{"compound": "Sc₅Ge₂Te₂", "space_group": "Cmce", "method": "DFT (r2SCAN)", "E_form [eV atom⁻¹]": -1.1}
{"compound": "Ca₂Pd₂Sb", "space_group": "C2/c", "system": "(101) surface plane", "method": "DFT (r2SCAN)", "surface formation energy [J/m^2]": 0.8}
{"compound": "Zr2GaSi", "space_group": "Amm2", "system": "(110) surface", "method": "DFT (r2SCAN)", "WF [eV]": 4.2}
{"compound": "MoTe", "space_group": "P6₃/m", "method": "DFT (PBEsol)", "E_form [eV atom⁻¹]": -0.2}
{"compound": "Zr2GeN", "space_group": "P63/mmc", "system": "interstitial Fe", "method": "DFT (r2SCAN)", "remark": "with the framework broken", "E_b of one added Fe atom [eV]": -0.74}
{"compound": "TiSn₃O₈", "space_group": "Immm", "method": "hybrid DFT (HSE06)", "computed bandgap energy [eV]": 3.8}
{"compound": "titanium(III) oxyfluoride", "space_group": "P4/mmm", "system": "(110) surface plane", "method": "DFT (r2SCAN)", "WF [eV]": 2.9}
{"compound": "La₂Te", "space_group": "I4/mmm", "method": "r²SCAN+rVV10", "elongation of the Wulff shape": 1.08, "flatness of the equilibrium crystal shape": 1, "proportion of the equilibrium particle surface occupied by the dominant facet type [%]": 39, "area-averaged γ of the equilibrium crystal shape (ECS) [J/m^2]": 0.92, "formation energy ΔE_f for a 5 nm crystallite [eV atom⁻¹]": -1.008, "equilibrium morphology sphericity": 0.96}
{"compound": "CePtSi", "space_group": "I4₁md", "system": "(110) surface plane", "method": "DFT (r2SCAN)", "WF [eV]": 3.5}
{"compound": "MnSi₃₅C₃₆", "space_group": "P3m1", "method": "DFT (r2SCAN)", "E_form [eV atom⁻¹]": -0.3}
{"compound": "C₄O₂N₁₀", "space_group": "P2₁2₁2₁", "experimental value": "volume = 12.29 Å³/atom (100 K, diffraction)", "method": "r²SCAN+rVV10", "volume per atom [Å3/atom]": 12}
{"compound": "VMoO₂", "space_group": "Pc", "method": "r²SCAN+U+rVV10", "E_form [eV atom⁻¹]": -1.7}